Computed values

BaPo (Fm-3m, cubic) by DFT-HSE06 -> theoretical lowest direct bandgap 2.59 eV
CuGa<sub>5</sub>S<sub>4</sub>Se<sub>4</sub> (P-42m, tetragonal) by r²SCAN+rVV10 -> theoretical lowest direct bandgap 1.10 eV
Ga<sub>2</sub>Ge<sub>2</sub>O<sub>8</sub>Sr (P2<sub>1</sub>/c, monoclinic) by DFT-HSE06 -> theoretical lowest direct bandgap 5.16 eV, density 4.28 g/cm^3, E<sub>hull</sub> (compound itself excluded from the hull) -36 meV atom⁻¹
BaLaNaO<sub>6</sub>W (Pnnn, orthorhombic) by DFT-HSE06 -> theoretical lowest direct bandgap 4.13 eV
La<sub>3</sub>O<sub>7</sub>Sb (Cmcm, orthorhombic) by r²SCANh -> theoretical lowest direct bandgap 4.91 eV, theoretical fundamental gap including spin–orbit effects 4.57 eV, density 6.57 g/cm^3, E<sub>hull</sub> (compound itself excluded from the hull) -77 meV atom⁻¹
O<sub>9</sub>Ta<sub>2</sub>Te<sub>2</sub> (P2<sub>1</sub>/c, monoclinic) by DFT-HSE06 -> theoretical lowest direct bandgap 4.77 eV
Ca<sub>3</sub>Mo<sub>2</sub>O<sub>7</sub> (Cmc2<sub>1</sub>, orthorhombic) by DFT-HSE06 -> theoretical lowest direct bandgap 1.64 eV
NaRbS (P4/nmm, tetragonal) by DFT-HSE06 -> theoretical lowest direct bandgap 3.55 eV, theoretical fundamental gap including spin–orbit effects 3.43 eV
CsCrO3F (Cc) by DFT-HSE06 -> theoretical lowest direct bandgap 4.44 eV
LaGaTe2 (P21/m) by DFT-HSE06 -> theoretical lowest direct bandgap 1.57 eV
Cu<sub>2</sub>MgSe<sub>4</sub>Si (I-42m, tetragonal) by DFT-HSE06 -> theoretical lowest direct bandgap 2.02 eV, density 4.62 g/cm^3, E<sub>hull</sub> (compound itself excluded from the hull) -14 meV atom⁻¹; vs experiment: Cu2MgSe4Si (orthorhombic, Pmn21): density 4.676 g/cm³ (single crystal, calculated from X-ray cell)
cubic AlKO<sub>2</sub> by DFT-HSE06 -> theoretical lowest direct bandgap 4.56 eV
Ag<sub>3</sub>Se<sub>3</sub>Sm (R-3, rhombohedral) by DFT-HSE06 (remark: 4f levels left out) -> theoretical lowest direct bandgap 1.59 eV
BaCaTi2O6 (P4/mmm) by r²SCANh -> theoretical lowest direct bandgap 3.32 eV, theoretical fundamental gap including spin–orbit effects 3.07 eV, density 5.12 g/cm^3, E<sub>hull</sub> (compound itself excluded from the hull) 37 meV atom⁻¹
CrUO4 (Pbcn) by DFT-HSE06 -> theoretical lowest direct bandgap 3.28 eV, theoretical fundamental gap including spin–orbit effects 3.01 eV
N<sub>6</sub>WZr<sub>3</sub> (Iba2, orthorhombic) by DFT-HSE06 -> theoretical lowest direct bandgap 2.32 eV
Ga<sub>2</sub>Se<sub>5</sub> (C2/m, monoclinic) by DFT-HSE06 -> theoretical lowest direct bandgap 2.13 eV, theoretical fundamental gap including spin–orbit effects 1.73 eV
Pb3Ti2O7 (I4/mmm) by DFT-HSE06 -> theoretical lowest direct bandgap 3.10 eV
F<sub>6</sub>MgNiRb (Imma, orthorhombic) by r²SCAN+U -> theoretical lowest direct bandgap 1.28 eV
corundum-type Mg<sub>4</sub>Nb<sub>2</sub>O<sub>9</sub> by DFT-HSE06 -> theoretical lowest direct bandgap 5.28 eV
SeTeZn<sub>2</sub> (P3m1, trigonal) by r²SCAN+rVV10 -> theoretical lowest direct bandgap 1.00 eV; vs experiment: ZnSe0.5Te0.5 (alloy, F-43m): band gap 2.3 eV
Cd<sub>4</sub>O<sub>5</sub>Zn (R3m, rhombohedral) by DFT-HSE06 -> theoretical lowest direct bandgap 1.10 eV, density 6.41 g/cm^3, E<sub>hull</sub> (compound itself excluded from the hull) 60 meV atom⁻¹; vs experiment: Cd0.8Zn0.2O (alloy, Fm-3m): optical gap 2.52 eV (film, Optical gap)
OTeTh (P4/nmm, tetragonal) by DFT-r2SCAN -> theoretical lowest direct bandgap 1.10 eV; vs experiment: optical gap 1.45 eV (at an unstated temperature, by optical absorption, on a single crystal)
BaO<sub>6</sub>Sb<sub>2</sub> (P-31m, trigonal) by DFT-HSE06 -> theoretical lowest direct bandgap 4.94 eV